DFT results

Within WC, SiGe [P6_3/mmc, #194] (remark: doubtful: it includes the strain energy of another functional's geometry) is found to have a formation energy from the elements of 0.29 eV per atom. Hf3Si3N8 [P-6, #174] was studied in DFT-r2SCAN (remark: doubtful: it includes the strain energy of another functional's geometry), where its formation energy from the elements equals -1.39 eV per atom. Within MACE-MPA-0 (machine-learned potential), an isolated sheet of TiPbSe2Te2 is found to have a formation energy from the elements of -0.51 eV per atom. InAlGa2As2Bi2 [Pm, #6] was studied in DFT-r2SCAN (remark: doubtful: it includes the strain energy of another functional's geometry), where its formation energy from the elements equals -0.20 eV per atom. Within PBE+D3(BJ), Sn3TeSe5 [P3m1] is found to have a formation energy from the elements of -0.31 eV per atom. Measurements on ErFeO3 (Pnma) find a formation enthalpy of -1397 kJ/mol (compiled experimental thermochemistry). Within PBE+U, perovskite erbium orthoferrite is found to have a formation energy from the elements of -2.91 eV per atom. HfW2MoO8 [P2/m, #10] was studied in DFT-r2SCAN, where its formation energy from the elements equals -2.35 eV per atom. ZrTiSi2O8 [P321, #150] (100% unlike-species pairs, P321 ordering) was studied in DFT-PBEsol (remark: doubtful: it includes the strain energy of another functional's geometry), where its formation energy from the elements equals -2.90 eV per atom.